Calculations on ZrSiC2 (R3m) (ε_biax = +3.6% in the (0001) plane) with GW (G0W0@PBE) yield a calculated smallest direct gap of 1.539 eV.
Calculations on InGa3Sb4 (I-42m) (Fmm2-ordered) with r2SCAN yield a volume of 30.4 Å³/atom.
With LAK, we obtain for Ba2HfTiO6 (P4/mmm) (under 8 GPa pressure) a calculated band gap of 3.01 eV. Experiment gives BaHf0.5Ti0.5O3 (alloy, amorphous) an optical gap of 4.6 eV (film, direct allowed transition fit, spectroscopic ellipsometry).
With PET-OMat-S (machine-learned potential), we obtain for Mn2CoNiGe2 (P-6m2) (-1.5% biaxial strain in the (0001) plane, other dimensions held) an energy relative to the unstrained cell of 7.265 meV/atom and a mean in-plane stress, positive in tension of -6.493 GPa.
Calculations on a sheet of GeSb2Se4 (uniaxial strain of +1% in the sheet plane, transverse to the shortest primitive vector) with rev-vdW-DF2 (remark: doubtful: the gap is so narrow that the bands may be crossed or inverted) yield a calculated band gap of 0.03 eV.
Calculations on PtGe (F-43m) with PBE yield a density of 9.973 g/cm³, a mean distance to the nearest neighbour of 2.437 Å, a lattice constant a of 5.628 Å and a shortest distance from Pt to another atom of 2.437 Å.
Calculations on RuRhTi2 (P4/mmm) with PET-OMat-S (machine-learned potential) yield an elastic constant C44 of 66.23 GPa, a Poisson's ratio (Hill average) of 0.353, a longitudinal speed of sound in a polycrystal of 5.697 km/s, a transverse speed of sound in a polycrystal of 2.718 km/s and an elastic Debye temperature of 371.0 K.
Calculations on BC8 Ge (ε_biax = -3% in the (111) plane) with PBE yield a calculated band gap of 0.00 eV.
With PBE, we obtain for a sheet of GeBiInTe4 (remark: doubtful) a work function of 5.10 eV.
Calculations on L12 NiPt3 with PBEsol yield a lowest optical phonon at the zone centre (negative if imaginary) of 123.5 cm⁻¹.
Calculations on SnSi4Ge5 (R3m) (+2% biaxial strain in (0001), no Poisson relaxation) with PBEsol yield a density of states within about 0.2 eV of the Fermi level of 0.050 states/eV per atom, an energy relative to the unstrained cell of 8.803 meV/atom and a mean in-plane stress, positive in tension of 3.191 GPa.
Calculations on Ga2AlN3 (Imm2) (+2% uniaxial strain along [010]) with PBEsol yield a mean electron effective mass of 0.21 m_e.
With LDA, we obtain for BAs (P63/mmc) (ε_biax = -1.5% in the (0001) plane) (remark: without LO-TO splitting) a highest zone-center phonon frequency of 898 cm-1. In the lab, unstrained BAs (zinc blende, F-43m) shows a highest zone-centre phonon of 698 cm⁻¹ (single crystal, 294 K, Raman spectroscopy).
With LDA, we obtain for Li3As (Fm-3m) a calculated smallest direct gap of 2.621 eV.
With r²SCAN+D3(BJ)-ATM, we obtain for wurtzite GaN (P63mc) (-1.5% biaxial strain in the (0001) plane) a lowest optical phonon at the zone centre (negative if imaginary) of 140.2 cm⁻¹, a mean electronic relative permittivity of 5.324 and a long-wavelength refractive index (mean over directions) of 2.307. In the lab, unstrained GaN (hexagonal, P63mc) shows an electronic permittivity of 5.35 (298 K). In the lab, unstrained GaN (wurtzite, P63mc) shows a refractive index of 2.4 (at 555 nm, 300 K).
Calculations on Ca2CuO2Cl2 (I4/mmm) (ε_biax = +2.4% in the (001) plane) with PBEsol yield a strain normal to the (001) plane of -2.624 %.
With revPBE, we obtain for IrPtSi4 (R-3m) (under 2 GPa pressure) a density of states within about 0.2 eV of the Fermi level of 0.201 states/eV per atom.
Calculations on TiSn2S3Se3 (P3m1) (ε_biax = -1.6% in the (0001) plane) with r²SCAN+D3(BJ) yield a strain normal to the (0001) plane of 1.133 %.
With r2SCAN, we obtain for CsAg3O2 (P-3m1) a hole mass (harmonic mean over directions) of 0.801 m_e.
Calculations on Sc3InN4 (Cmmm) (-1% uniaxial strain parallel to [001]) with revPBE yield a hole mass (harmonic mean over directions) of 0.386 m_e.
With PBEsol, we obtain for Ti2GeO6 (C222) (-1.2% uniaxial strain parallel to [100]) (remark: without LO-TO splitting) a highest zone-center phonon frequency of 995 cm-1.
With MACE-MPA-0 (machine-learned potential), we obtain for PbAl2ZrO6 (P4/mmm) a volume of 10.6 Å³/atom.
Calculations on LaScSi (I4/mmm) (with the lattice vectors of LaScGe) with PBEsol (remark: without LO-TO splitting) yield a highest zone-center phonon frequency of 256 cm-1.
With PBEsol, we obtain for Li2PdBr4 (P4/mmm) a density of 4.196 g/cm³, a mean distance to the nearest neighbour of 2.595 Å, a lattice constant a of 6.901 Å, a lattice constant c of 3.655 Å and a mean distance from the Li site to its 8 nearest neighbours of 3.049 Å.
With PBE, we obtain for In2AlSb3 (I-4m2) (remark: doubtful) a shear modulus (Hill average) of 20.69 GPa, a Young's modulus (Hill average) of 52.82 GPa, an elastic constant C11 of 69.80 GPa, an elastic constant C12 of 20.41 GPa, an elastic constant C13 of 28.97 GPa and an elastic constant C33 of 58.28 GPa.
With PBE+D3, we obtain for Al2PAs (R3m) (+0.5% uniaxial strain parallel to [0001]) a calculated band gap of 1.38 eV.
Calculations on quartz (SiO2) (P3221) with rigid-ion Morse (force field) yield an energy relative to the anatase structure of -271.7 meV/atom.
Calculations on HfMoO5 (C2/m) with PBEsol yield a volume of 14.1 Å³/atom.
Calculations on TaReSe4 (P-6m2) with PBE+D3(BJ) yield a density of states within about 0.2 eV of the Fermi level of 0.761 states/eV per atom.
With PBEsol, we obtain for Ba2SnPbO6 (Fm-3m) (ε_biax = -0.8% in the (110) plane) a volume of 14.7 Å³/atom.
Calculations on Ni2Cu3Al5 (P4/mmm) with PBE yield a lowest optical phonon at the zone centre (negative if imaginary) of 77.54 cm⁻¹.
Calculations on PbSnCdSe3 (I4mm) (under 8 GPa pressure) with PBEsol yield a volume of 23.2 Å³/atom.